MACE-MPA-0 (machine-learned potential) predicts that CrZn3As2Cl2 (Cmm2) has a bulk modulus of 38 GPa.

revPBE predicts that tetragonal HfO₂ (No. 137) (remark: doubtful) has a m_h* (harmonic average over directions) of 1.267 mₑ.

PET-OMAD-S (machine-learned potential) gives NiAuSn8 (C222) (+3% uniaxial strain along [001]) a mean atomic volume of 23.8 Å^3/atom.

GLLB-SC gives orthorhombic BAl₃As₄ (No. 38) ((100) in-plane biaxial strain of +1.5%) a m_h* (harmonic average over directions) of 0.208 mₑ.

rev-vdW-DF2 gives rhombohedral PbGe₂C (No. 160) a mean atomic volume of 22.0 Å^3/atom.

PBE+D3(BJ) gives trigonal HfTe₂ (No. 164) a mean atomic volume of 28.6 Å^3/atom.

DFT-PBEsol predicts that hexagonal TaNb₄N₅ (No. 187) ((112̄0) in-plane biaxial strain of -1.2%) has a DOS near E_F (about ±0.2 eV) of 0.103 states/eV per atom, an E_strained − E_unstrained of 7.554 meV atom⁻¹ and an average in-plane normal stress (+ tensile, − compressive) of -9.406 GPa.

MACE-MPA-0 (machine-learned potential) predicts that tetragonal Ce₂HfO₆ (No. 139) has an energy per atom referenced to the P3̄m1 structure of 12.85 meV atom⁻¹.

DFT-PBEsol gives Ga2Al3N5 (R3m) a lowest Γ-point phonon frequency excluding acoustic modes (imaginary reported as negative) of 93.84 cm^-1.

MACE-MPA-0 (machine-learned potential) predicts that cubic BaFeO₃ (No. 221) ((001) in-plane biaxial strain of +0.5%) has a mean atomic volume of 13.1 Å^3/atom. In experiments on unstrained BaFeO3 (R3m), the volume is 13.08 Å³/atom (293 K, diffraction).

DFT (LDA) gives orthorhombic AlB₃N₄ (No. 44) (under 1.5 GPa) a m_e* of 0.56 mₑ.

DFT-r2SCAN gives C (Fd-3m) (-1.5% uniaxial strain along [110], other dimensions held) an average nearest-neighbor distance of 1.527 Å, a shortest C nearest-neighbour distance of 1.527 Å and a maximum first-shell bond length around carbon of 1.541 Å.

WC predicts that an isolated sheet of BiVBr₆ (uniaxially strained by +3% along a shortest lattice vector) has an ionization potential of 5.82 eV.

DFT (LDA) predicts that monoclinic WMoS₂Se₂ (No. 8) ((100) in-plane biaxial strain of +1%, no out-of-plane cell relaxation) has an E_strained − E_unstrained of 3.086 meV atom⁻¹ and an average in-plane normal stress (+ tensile, − compressive) of 2.601 GPa.

MS2 predicts that tetragonal TiHfCN (No. 123) ((001) in-plane biaxial strain of -1%) has a DOS near E_F (about ±0.2 eV) of 0.262 states/eV per atom, an average electron speed at the Fermi level of 7.406 10⁵ m/s, an E_strained − E_unstrained of 5.251 meV atom⁻¹ and an average in-plane normal stress (+ tensile, − compressive) of -7.485 GPa.

DFT-PBE gives orthorhombic Zr₂HfSiO₈ (No. 65) (lattice parameters set to Zr₂TiSiO₈ values) a m_e* of 0.85 mₑ.